{"compound": "wurtzite CdO", "space_group": "P6₃mc", "method": "BLYP", "remark": "doubtful: it includes the strain energy of another functional's geometry", "E_form [eV per atom]": -1.1, "experiment": "CdO (Fm-3m): formation enthalpy -258.4 kJ/mol (298 K, Kubaschewski thermochemical tables)"}
{"compound": "orthorhombic AlMoGe", "space_group": "Fmm2", "method": "PBEsol", "atomic volume [Å3/atom]": 15}
{"compound": "cubic ZnRhSb (110) surface", "space_group": "F4̄3m", "system": "12.8 Å film", "method": "PBEsol", "work function [eV]": 4.6}
{"compound": "hexagonal Mo₃Mg₂O₈", "space_group": "P6₃mc", "system": "Bi at the Mg position (BiMg) (6-fold site), 1 in 4", "method": "PBEsol", "remark": "doubtful: this method may have relaxed the cell to another structure than the given one", "density of states within about 0.4 eV of the Fermi energy [states/eV per atom]": 0.128}